Calculated properties

According to AM05, MgNi3C (space group Pm-3m) has a P-wave velocity of 6.49 km/s, a v_T of 3.10 km/s and a T_Debye of 459 K. Experimentally, it has a Debye temperature of 284 K (calorimetric, T³ term of the low-temperature heat capacity).

According to LDA, CoPS3 (space group C2/m) has a P-wave velocity of 4.27 km/s, a v_T of 2.26 km/s and a T_Debye of 255 K.

At the r²SCAN level, gold shows a P-wave velocity of 3.09 km/s. When Au (Fm-3m) is measured, the longitudinal speed of sound is 3280 m/s.

At the vdW-DF3-opt2 level, wurtzite InN (space group P63mc) shows a P-wave velocity of 5.41 km/s, a v_T of 2.78 km/s and a T_Debye of 370 K. In the lab, InN (P63mc) shows a Debye temperature of 660 K (calorimetric, fit over narrow temperature range, heat capacity Debye fit).

At the rVV10 level, thiospinel iron chromium sulfide shows a P-wave velocity of 5.97 km/s, a v_T of 3.23 km/s and a T_Debye of 413 K. As measured, it has a Debye temperature of 250 K (cubic spinel, Moessbauer Debye temperature, Moessbauer spectroscopy).

According to PBE+D3, rhombohedral bismuth telluride (space group R-3m) has a P-wave velocity of 2.92 km/s, a v_T of 1.71 km/s and a T_Debye of 166 K. As measured, Bi2Te3 (R-3m) has a longitudinal speed of sound of 2600 m/s (bulk reference value), a transverse speed of sound of 1.55 km/s (polycrystal, 300 K, resonant ultrasound) and a Debye temperature of 155 K (rhombohedral).

According to revTPSS, RuIn3 (space group P4_2/mnm) has a P-wave velocity of 4.52 km/s, a v_T of 2.56 km/s and a T_Debye of 300 K. Experiment gives it a Debye temperature of 258 K (single crystal, calorimetric, specific heat).

At the MS2 level, barium manganese arsenide (space group I4/mmm) shows a P-wave velocity of 3.96 km/s, a v_T of 2.31 km/s and a T_Debye of 269 K. When BaMn2As2 (I4/mmm) is measured, the Debye temperature is 246 K (tetragonal ThCr2Si2-type, calorimetric, low-temperature heat capacity).

At the revPBE+D3 level, ferroelectric lithium tantalate (space group R3c) shows a P-wave velocity of 5.77 km/s, a v_T of 3.43 km/s and a T_Debye of 515 K. As measured, LiTaO3 (R3c) has a longitudinal speed of sound of 6.19 km/s, a transverse speed of sound of 3.514 km/s (trigonal, 298 K, Hill average of single-crystal elastic constants) and a Debye temperature of 504 K (from elastic constants, tantalum-rich crystal).

According to optB88-vdW, zinc-blende cadmium sulphide has a P-wave velocity of 4.08 km/s, a v_T of 1.84 km/s and a T_Debye of 206 K. In experiments on CdS (hexagonal, P63mc), the Debye temperature is 215 K. In experiments on CdS (hexagonal, class 6mm, P63mc), the transverse speed of sound is 1800 m/s (piezoelectrically stiffened shear mode v4D). In experiments on CdS (wurtzite, P63mc), the longitudinal speed of sound is 4.24 km/s.

According to RPBE, alpha-zinc phosphide has a P-wave velocity of 4.80 km/s, a v_T of 2.74 km/s and a T_Debye of 336 K. Experimentally, Zn3P2 (P42/nmc) has a longitudinal speed of sound of 5290 m/s (polycrystal, ultrasonic), a transverse speed of sound of 2501 m/s (polycrystal, ultrasonic) and a Debye temperature of 320 K (tetragonal).

According to BEEF-vdW, melonite (nickel ditelluride) has a P-wave velocity of 3.02 km/s, a v_T of 1.59 km/s and a T_Debye of 170 K.